Simulation summary

PET-MAD-S 1.6 (machine-learned potential) predicts that AgNa₂PO₄ (I4̄2m, tetragonal) has a bulk modulus B of 69 GPa.
r²SCAN+SOC predicts that La2Pd2GeAs (P-6m2) (at 2 GPa) has an atomic volume of 22.3 Å³ per atom.
r²SCAN+SOC predicts that Pd₂Ta₃ (I4/mmm, tetragonal) has an E_form of -0.31 eV atom⁻¹.
optB88-vdW gives SnZr₂S₃Se₃ (P3m1, trigonal) (remark: doubtful: it includes the strain energy of another functional's geometry) an E_form of -1.14 eV atom⁻¹.
DFT (PBEsol) gives BaAg2As4 (Fddd) an atomic volume of 23.7 Å³ per atom.
DFT (PBEsol) gives CsHF (C2/m, monoclinic) (uniaxial strain ∥ [100]: -0.75%) a wavenumber of the lowest-lying optical phonon at the Brillouin zone centre (negative if imaginary) of 35.47 cm-1, a mean high-frequency relative permittivity of 2.199 and an orientationally averaged refractive index in the long-wavelength limit of 1.483.
PBEsol+DMFT predicts that MgCuF4 (P21/c) has a calculated bandgap energy of 6.05 eV.
SevenNet-l3i5 (machine-learned potential) predicts that TlKO₂ (P6₃/mmc, hexagonal) has an E_form of -1.05 eV atom⁻¹.
PET-OMat-S (machine-learned potential) predicts that LiInS2 (P-4m2) has an E_form of -0.95 eV atom⁻¹.
HSE06 hybrid DFT gives AlIrO₄ (Cmmm, orthorhombic) (remark: doubtful: it includes the strain energy of another functional's geometry) an E_form of -1.59 eV atom⁻¹.
r²SCAN+SOC gives SnBa₃S₄ (Pmm2, orthorhombic) (at 2 GPa) a calculated bandgap energy of 0.97 eV.
DFT (PBEsol) gives Al₂GaP₃ (Imm2, orthorhombic) an a-axis length of 3.863 Å, a b of 11.59 Å, a c-axis length of 5.459 Å, a density of 2.945 g/cm3 and an average nearest-neighbor distance ⟨d_NN⟩ of 2.362 Å.
DFT (PBEsol) gives Co₃V₂ (I4/mmm, tetragonal) (at 8 GPa) a magnetization M of 0.36 μB per atom.
When unstrained SnSe (orthorhombic layered, Pnma) is measured, the smallest direct gap is 1.06 eV (single crystal, 300 K, spectroscopic ellipsometry). HSE06 hybrid DFT gives α-tin selenide (+2.25% shear, axes [010] and [100]) (remark: doubtful: the cell may not be fully relaxed) a calculated minimum direct energy gap of 1.334 eV.
MACE-MPA-0 (machine-learned potential) predicts that ZnGaAlS2O2 (C2) (+1% biaxial strain in the (001) plane) has an E_strain of 1.541 meV per atom and an average in-plane normal stress (+ tensile, − compressive) of 1.431 GPa.
r2SCAN meta-GGA predicts that TiSi₄C₅ (P3m1, trigonal) (remark: without LO-TO splitting) has a highest-frequency Γ mode without LO–TO splitting of 900 cm-1.
optB86b-vdW gives half-Heusler TiPtGe (F-43m) (-1.5% biaxial strain in the (110) plane) an E_strain of 6.854 meV per atom and an average in-plane normal stress (+ tensile, − compressive) of -4.233 GPa.
r2SCAN meta-GGA gives Ga₄InP₄Sb (R3m, rhombohedral) (with the lattice vectors of InGa₄As₄Sb) a density of electronic states g(E) within roughly 0.2 eV on either side of the Fermi level of 0.077 states/eV per atom.
optB88-vdW gives zirconium diselenide (R3̄m, rhombohedral) an atomic volume of 26.8 Å³ per atom.
DFT-LDA gives lonsdaleite silicon (+0.75% equibiaxial strain in (0001)) an E_strain of 1.571 meV per atom and an average in-plane normal stress (+ tensile, − compressive) of 1.704 GPa.
DFT (PBEsol) predicts that monoclinic double perovskite CrSr₂SbO₆ (C2/m, monoclinic) has an E_form of -2.32 eV atom⁻¹.
evGW@r²SCAN gives KCsH₂S₂ (Pm, monoclinic) (-1% equibiaxial strain in (100)) a calculated bandgap energy of 6.41 eV.
MS2 gives Cu₆NbTi₂ (P6/mmm, hexagonal) an atomic volume of 13.1 Å³ per atom.
CAM-B3LYP predicts that PdCaO₃ (Cmcm, orthorhombic) has a calculated bandgap energy of 5.65 eV.